DFT results

Formula & Symmetry & Method & Result & measured \\
\hline
triclinic C12H32N2O20P4Sn6 & P-1, #2 & r²SCAN+rVV10 & electrons per atom (filled shells, O 2p) 5.0; band centre from the valence band top (filled shells, O 2p) -3.79 eV & - \\
tetragonal Eu2BiH & P4/nmm, #129 & r²SCAN+rVV10 & formation energy -1.00 eV/atom & - \\
LiPa2PuS4 & P2/m & HSE06 hybrid DFT & calculated band gap 0.00 eV & - \\
monoclinic SrNi2O4 & P21/m, #11 & HSE06 hybrid DFT & calculated band gap 2.03 eV & - \\
monoclinic Ta6CoRu5 & C2/m, #12 & r2SCAN meta-GGA & volume 15.6 Å³/atom & - \\
Sr2PdZnAl6 & R-3 & r2SCAN meta-GGA & states at the Fermi level per eV per atom of its element (Sr 4d) 0.23; states at the Fermi level per eV per atom of its element (Pd 4d) 0.061; states at the Fermi level per eV per atom of its element (Zn 3d) 0.012; states at the Fermi level per eV per atom of its element (Al 3p) 0.17 & - \\
tetragonal Cs2KZn2F7 & I4/mmm, #139 & HSE06 hybrid DFT & calculated band gap 6.66 eV & - \\
α-Mg3Bi2 & P-3m1, #164 & r²SCAN+rVV10 & shear modulus 18.4 GPa; Young's modulus 48.2 GPa; Poisson ratio 0.31; density 5.91 g/cm³; hydrostatic bulk modulus 42.3 GPa; universal anisotropy index 0.79 & shear modulus 13.4 GPa (resonant ultrasound spectroscopy), Young's modulus 36 GPa (by resonant ultrasound spectroscopy), density 5.94 g/cm³ (hexagonal), bulk modulus 37 GPa (trigonal CaAl2Si2-type, 300 K, equation of state fit to powder XRD) \\
tetragonal AlRhNpO6 & P42nm, #102 & HSE06 hybrid DFT & calculated band gap 2.31 eV & - \\
tetragonal ScMgCo4B4 & P4/mmm, #123 & r2SCAN meta-GGA & colour CIELAB (L*) 77; colour CIELAB (a*) 0.00; colour CIELAB (b*) 4; colour CIELAB (C*) 4 & - \\
Sc3RuPd2Ga3 & P-62m & r2SCAN meta-GGA & volume 16.8 Å³/atom & - \\
hexagonal Pt2InBi & P-6m2, #187 & r2SCAN meta-GGA & permittivity at 633 nm (ε1) -7.8; permittivity at 633 nm (ε2) 23 & - \\